Simulation summary

Formula & Space group & Case & Theory & Remark & Result & expt. \\
\hline
Al$_6$NiCo & P-6m2 & $\mathrm{Zn_{Al}}$ center (next to 3 Ni), 4.17% Zn doping & r²SCAN & - & a-axis length 4.130 Å; lattice parameter c 7.501 Å; mean dopant–neighbour distance over the 3 closest atoms 2.423 Å; ΔV/V (per-atom volumes) -0.228 % & - \\
Zr2Co2Sn & - & (100) film, about 11 Å thick (on the ordered crystal's own axes) & r²SCAN & - & electronic density of states near the Fermi level (within about 0.2 eV) 0.674 states/eV per atom & - \\
Sr2Ag3GaAl4 & P-4m2 & - & SG4 & - & electronic density of states near the Fermi level (within about 0.4 eV) 0.465 states/eV per atom & - \\
SrCaGaSi & Amm2 & La substituting for Ca, 1 in 7 & HSE & - & substitution energy -0.44 eV & - \\
Zr$_3$Mg (001) surface & Pmmn & 11.0 Å thick film & DFT-LDA & - & electronic density of states near the Fermi level (within about 0.2 eV) 0.990 states/eV per atom & - \\
rhombohedral YOCl & - & $\mathrm{S_{Cl}}$ center, on 1 of 8 sublattice sites & DD-RSH-CAM & doubtful & calculated largest spacing between adjacent energy levels near the Fermi level 3.252 eV & - \\
ordered CdSe$_{0.8}$Te$_{0.2}$ & I-4 & - & HSE & - & volume 30.2 Å³ per atom & - \\
W2TiMoSe8 & Pmm2 & Bi substituting for Se (next to 1 Mo and 2 W), 1 in 16 & r2SCAN+rVV10 & - & electronic density of states near the Fermi level (within about 0.4 eV) 0.426 states/eV per atom & - \\
RhKF$_6$ & - & (11-20)-oriented slab, approximately 8 Å thick, with Br on the outermost F sites & r²SCAN & - & EA 5.76 eV & - \\
ordered Ge$_{0.125}$Si$_{0.875}$ & Pmn2$_1$ & $\mathrm{Sn_{Ge}}$ center, on 1 of 4 sublattice sites & LAK & doubtful: it includes the strain energy of another functional's geometry & substitution energy 0.70 eV & - \\
Ni8Sn2Sb & Immm & neutral Ni vacancy (10-fold site), 33-atom cell, from the pure elements & r²SCAN & - & energy of formation 0.42 eV & - \\
PdSe & P42/mmc & (101) surface, 9.5 Å film & v2-sregTM & - & ionisation energy 5.29 eV & - \\
MgHgTe2 & C2/c & - & r²SCAN & - & a-axis length 7.552 Å; b lattice parameter 5.015 Å; lattice parameter c 14.16 Å; angle β between the conventional lattice vectors a and c 99.33 degrees & - \\
IrLi$_6$KO$_6$ & R-3m & $\mathrm{V_{Li}}^{×}$ center, 28-atom cell, chemical potentials of the pure elements & r²SCAN & - & energy of formation 2.61 eV & - \\
CrYLaN$_4$ & P2$_1$/m & - & MACE-MPA-0 (machine-learned potential) & - & lowest Γ-point phonon frequency excluding acoustic modes (imaginary reported as negative) 35.73 cm^-1 & - \\
ordered TiW$_{0.5}$Mo$_{0.5}$Se$_4$ & Imm2 & - & r2SCAN+D3(BJ) & - & electronic density of states near the Fermi level (within about 0.4 eV) 0.272 states/eV per atom & - \\
CuLaCa$_2$ & P4mm & $\mathrm{Ag_{Cu}}$ center, on 1 of 8 sublattice sites & BEEF-vdW & - & electronic density of states near the Fermi level (within about 0.4 eV) 1.200 states/eV per atom & - \\
Cu$_3$Ba$_2$O$_5$ (010) surface & Immm & 5.9 Å thick film & r²SCAN & - & average nearest-neighbor distance 2.036 Å; film thickness t from the outermost nuclear positions 4.033 Å; minimum atomic pair distance r$_{min}$ 1.829 Å & - \\
hexagonal NbB$_2$ & - & $\mathrm{In_{Nb}}$ center, on 1 of 8 sublattice sites & r²SCAN & - & substitution energy 5.56 eV & - \\
Al$_4$Ga$_4$In$_4$P$_{11}$N & Fmm2 & - & PET-OMat-S (machine-learned potential) & - & arithmetic mean of the Voigt and Reuss shear moduli 42.59 GPa; VRH-averaged elastic modulus E 107.5 GPa; frequency of the highest optical mode at Γ in the computed cell 543.2 cm^-1; formation energy referenced to the Pmm2 phases of InGaAlN$_3$ and InGaAlP$_3$ 36.57 meV per atom; isotropic Poisson ratio (VRH) 0.262; Vickers hardness predicted by an empirical model 6.431 GPa & - \\
Mn3WO6 & R-3 & - & GGA-PBEsol & not the ground state & maximum local spin moment 4.094 Bohr magnetons & Mn3WO6 (Ni3TeO6-type, R3): ordered moment = 4.4 μB (for Mn, 5 K, neutron powder diffraction) \\
Fr2AsOF5 & I4mm & neutral As vacancy, 36-atom cell & r²SCAN & - & average displacement of first-nearest-neighbor atoms away from the defect site -0.133 Å; maximum change in position of a host atom 1.508 Å & - \\
In$_8$Ag & I4/mmm & - & r2SCAN+rVV10 & - & electronic density of states near the Fermi level (within about 0.2 eV) 0.420 states/eV per atom & - \\
ordered CdSe$_{0.5}$Te$_{0.5}$ & I-42d & - & TASK & - & hole conductivity effective mass (directional harmonic mean) 0.349 m_0 & - \\
TiNb$_3$C$_2$Ge$_2$ & P3m1 & - & HSE & - & electronic density of states near the Fermi level (within about 0.4 eV) 0.364 states/eV per atom & - \\
Ga$_4$Au$_2$Sc$_3$ (001) surface & C2/m & 14.6 Å thick film & r2SCAN+SOC & - & calculated band gap E$_g$ 0.00 eV & - \\
CaNiGa4 & Pmma & neutral Ga vacancy (next to 2 Ni), 24-atom cell, from the pure elements & GGA-PBEsol & - & energy of formation 0.74 eV & - \\
AgAu$_2$Nb & - & (110)-oriented slab, thickness: approx. 8 Å & GGA-PBEsol & - & a-axis length 4.076 Å; b lattice parameter 8.166 Å; average nearest-neighbor distance 2.813 Å; thickness between the outermost atoms 6.153 Å & - \\
PtBr$_2$I$_2$ & C2/m & $\mathrm{Cr_{Pt}}$ center, on 1 of 5 sublattice sites & r2SCAN+D3(BJ) & doubtful: the moment doesn't fit the electron count, so bands are partly filled on this k-mesh & total spin moment m$_s$ of the cell 2.59 Bohr magnetons; maximum local spin moment 2.970 Bohr magnetons & - \\
Sn$_2$In$_3$Mg & Cmmm & - & SevenNet-l3i5 (machine-learned potential) & doubtful: it relaxed to a cell whose proportions differ from the given one's by over 8% & volume 26.3 Å³ per atom & - \\
RhBiBr$_6$ & - & $\mathrm{V_{Bi}}^{×}$ center in a sheet, simulation box of 32 atoms & HSE03 & - & ionisation energy 7.14 eV & - \\
BiCa$_2$F (100) surface & P4/nmm & 11.6 Å thick film & optB88-vdW & - & EA 1.94 eV & - \\